| Compound | Space group | Case | Theory | Remark | Result | experimental value |
|---|---|---|---|---|---|---|
| ZnSiO3 | R32 | +1% biaxial strain in the (0001) plane | rigid-ion Morse (force field) | - | strain energy E_s 2.608 meV/atom; mean in-plane stress σ_∥ (positive = tensile) 4.575 GPa | - |
| stishovite (SiO2) | P42/mnm | at 8 GPa | DFT-PBEsol | without LO-TO splitting | ω_max(Γ) 959 cm-1 | SiO2 (P42/mnm) at ambient pressure: highest zone-centre phonon = 966.2 cm⁻¹ (Raman) |
| CuAlTe₂ | No. 122 | - | DFT-r2SCAN | doubtful: it includes the strain energy of another functional's geometry | heat of formation -0.4 eV per atom | - |
| InGa₂Al₃N₆ | No. 8 | - | GW (G0W0 from PBEsol) | - | computed smallest direct gap 3.663 eV | - |
| beta-CsCl | - | - | GW (G0W0 from PBE) | - | computed electronic band gap 7.6 eV | CsCl (Pm-3m): band gap = 8.3 eV |
| CdSeO₄ | No. 63 | uniaxial strain ε = +1.5% along [100] | SevenNet-l3i5 (machine-learned potential) | - | V/N 15 Å³ per atom | - |
| Mg₂TlGa | No. 216 | - | PET-OMat-S (machine-learned potential) | - | V/N 23 Å³ per atom | - |
| HfZrCrN3 | P3m1 | - | RPBE | - | computed electronic band gap 0.0 eV | - |
| In₂NP | No. 115 | - | DFT-PBEsol | - | elastic constant C44 43.88 GPa; Poisson's ratio (Hill) 0.329; estimated Vickers hardness (empirical correlation) 5.337 GPa; longitudinal sound velocity v_l (polycrystalline) 4.930 km/s; transverse acoustic velocity v_T in polycrystalline form 2.491 km/s; Debye temperature from elastic constants 306.2 K | - |
| RuCo₂PdSi₈ | No. 47 | - | DFT-PBEsol | - | longest Si–X distance (X = first-shell neighbor) 2.695 Å | - |
| CdCuSSe | No. 156 | at 4 GPa | PET-OMAD-S (machine-learned potential) | - | V/N 20 Å³ per atom | - |
| Fe₃Pd₅ | No. 25 | - | EAM (force field) | without LO-TO splitting | ω_max(Γ) 244 cm-1 | - |
| TiO₂ | No. 227 | - | r²SCANh | - | computed smallest direct gap 4.663 eV | TiO2 (anatase, I41/amd): smallest direct gap = 3.5 eV |
| AsNbS₄ | No. 8 | - | DFT (LDA) | - | density of states within about 0.2 eV of the Fermi energy 0.123 states/eV per atom | - |
| Pb₂SeSO₆ | No. 6 | (010)-plane biaxial strain: -1% | SevenNet-0 (machine-learned potential) | - | strain energy E_s 0.809 meV/atom; mean in-plane stress σ_∥ (positive = tensile) -0.812 GPa | - |
| Mn₃Ni₃Sn₂ | No. 38 | (001)-plane biaxial strain: -2.4% | DFT-PBEsol | - | net magnetic moment μ 0.8 Bohr magnetons per atom | unstrained Ni1.5Mn1.5Sn (alloy, Fm-3m): saturation moment per atom = 1 μB (3 K, SQUID M(H) extrapolated from 7 T to zero field) |
| tetragonal Ruddlesden-Popper Sr3Hf2O7 | I4/mmm | +2% uniaxial strain along [110], other dimensions held | DFT-PBEsol | - | hole effective mass (harmonic mean over directions) 1.374 m_0; strain energy E_s 4.204 meV/atom; longitudinal stress in uniaxial tension (+) or compression (−) 4.869 GPa | - |
| SnS2 | - | sheet | DFT-PBEsol | without LO-TO splitting | ω_max(Γ) 357 cm-1 | - |
| GeSiN2O | Cm | - | DFT-PBE | - | unit-cell parameter a 5.688 Å; cell parameter along the b axis 9.200 Å; unit cell dimension c 5.047 Å; mass per unit volume 3.640 g/cm^3; ⟨d_NN⟩ 1.730 Å; angle β between the conventional lattice vectors a and c 90.52 deg | - |
| Cs₂Ni₃P₂I₂ | No. 42 | at 2 GPa | DFT (LDA) | - | V/N 24 Å³ per atom | - |
| ZrTaWC₃ | No. 164 | P3̄m1 ordered phase, 33% dissimilar pairs | PET-MAD-S 1.6 (machine-learned potential) | - | Hill shear modulus 153.0 GPa; Young's modulus (Voigt–Reuss–Hill average) 384.6 GPa; highest Γ-point phonon frequency of the simulation cell 657.8 cm-1; ΔE relative to the P3m1 configuration 6.360 meV/atom | - |
| In₄GaN₅ | No. 44 | - | PET-OMAD-S (machine-learned potential) | - | bulk modulus B_0 137 GPa | - |
| HfGe₂SiO₈ | No. 6 | (001)-plane biaxial strain: +0.8% | SevenNet-0 (machine-learned potential) | - | V/N 10 Å³ per atom | - |
| RuRh2CoAl4 | P4mm | -0.75% biaxial strain in the (001) plane | MACE-MPA-0 (machine-learned potential) | - | strain energy E_s 1.747 meV/atom; mean in-plane stress σ_∥ (positive = tensile) -2.857 GPa | - |
| HfZrNb₂Se₈ | No. 25 | at 7.5 GPa | DFT-PBEsol | - | V/N 20 Å³ per atom | - |
| Si₅Ge₄Sn | No. 160 | - | PET-OMAD-S (machine-learned potential) | - | minimum optical phonon frequency ω_min at the Γ point (imaginary modes negative) 35.42 cm-1 | - |
| Au3In3N2As2 | P4mm | - | DFT-PBEsol | - | mass per unit volume 9.655 g/cm^3; ⟨d_NN⟩ 2.337 Å; unit-cell parameter a 4.220 Å; unit cell dimension c 10.75 Å; average distance from the As site to the atoms in its nearest-neighbour shell 3.299 Å | - |
| Ga₂NP | No. 156 | (0001)-plane biaxial strain: -3% | DFT-PBEsol | - | strain energy E_s 20.76 meV/atom; mean in-plane stress σ_∥ (positive = tensile) -7.501 GPa | - |
| Sc₂Ge₂S₅ | No. 164 | - | optB88-vdW | - | computed smallest direct gap 1.050 eV | - |
| ferroelectric orthorhombic HfO₂ | - | uniaxial strain ε = -0.8% along [010] | DFT-PBE | - | computed electronic band gap 4.4 eV | unstrained HfO2 (amorphous): band gap = 5.7 eV (electron energy loss spectroscopy) |
| Ga₂B₃N₃P₂ | No. 8 | at 15 GPa | DFT-PBE | - | hole effective mass (harmonic mean over directions) 0.377 m_0 | - |
| CdCoPO5 | C2 | - | PBE+U | - | unit-cell parameter a 10.13 Å; cell parameter along the b axis 7.769 Å; unit cell dimension c 8.310 Å; angle β between the conventional lattice vectors a and c 93.60 deg | - |